Calculated properties

At the DD-RSH-CAM level, CsK2RbAu2P2 [Pm] (+1% biaxial strain in the (001) plane) shows a calculated direct band gap of 1.951 eV.
According to PBEsol, TiTaGaC [P-3m1] (-3% biaxial strain in the (0001) plane) has a mean density of states in a window of roughly ±0.2 eV centred on EF of 0.261 states/eV per atom, a strain energy Es of 30.33 meV atom⁻¹ and an average in-plane stress (σxx + σyy)/2 (tensile > 0) of -12.43 GPa.
At the r²SCAN+SOC level, ZrNbGaC [P63mc] shows an E_f of -0.76 eV per atom.
According to rev-vdW-DF2, La2Rh4NiPdB2 [I4/mmm] (-3% uniaxial strain along [001]) has a mean density of states in a window of roughly ±0.2 eV centred on EF of 0.138 states/eV per atom.
At the r2SCAN level, MgAg2SiTe4 [I-42m] shows an E_f of -0.33 eV per atom.
At the MACE-MPA-0 (machine-learned potential) level, SrNi2Cd [R-3m] (remark: without LO-TO splitting) shows a highest optical phonon frequency at Γ of 209 cm⁻¹.
According to r2SCAN, K3RbCl4 [Cmmm] has a static dielectric constant of 4.9.
At the PBEsol level, lanthanum indium oxide (LaInO3) [P6_3/mmc] (+1.2% biaxial strain in the (0001) plane) (remark: without LO-TO splitting) shows a highest optical phonon frequency at Γ of 625 cm⁻¹.
According to LAK, Zn7Al [Fm-3m] has a mean density of states in a window of roughly ±0.2 eV centred on EF of 0.264 states/eV per atom.
According to r2SCAN, LaTi2InC [P4/mmm] has a lowest zone-centre optic mode frequency (negative when imaginary) of -65.72 cm⁻¹.
According to HSE06, rock-salt HfN [Fm-3m] (+0.8% uniaxial strain along [111]) has a mean density of states in a window of roughly ±0.2 eV centred on EF of 0.265 states/eV per atom, a Fermi-surface average of vF of 12.31 10⁵ m/s, a strain energy Es of 0.508 meV atom⁻¹ and a σ_uniaxial (tensile > 0) of 2.125 GPa.
According to HSEsol, Zr2Sb [P4/nmm] has a volume per atom of 21.8 A^3/atom.
According to N12, scandium monoantimonide (ScSb) [P6_3/mmc] (at 2 GPa) has a volume per atom of 23.7 A^3/atom. Experiment gives ScSb (Fm-3m) at ambient pressure a volume of 25.14 Å³/atom (diffraction).
At the SCAN level, TiVN [P4/nmm] shows a mean density of states in a window of roughly ±0.2 eV centred on EF of 0.447 states/eV per atom.
At the vdW-DF level, α-cristobalite aluminum orthophosphate shows a volume per atom of 13.8 A^3/atom. Measurements on AlPO4 (P3121) find a volume of 12.89 Å³/atom (diffraction).
At the LDA level, FeV2S6 [C2/m] (remark: doubtful: it includes the strain energy of another functional's geometry) shows an E_f of -0.97 eV per atom.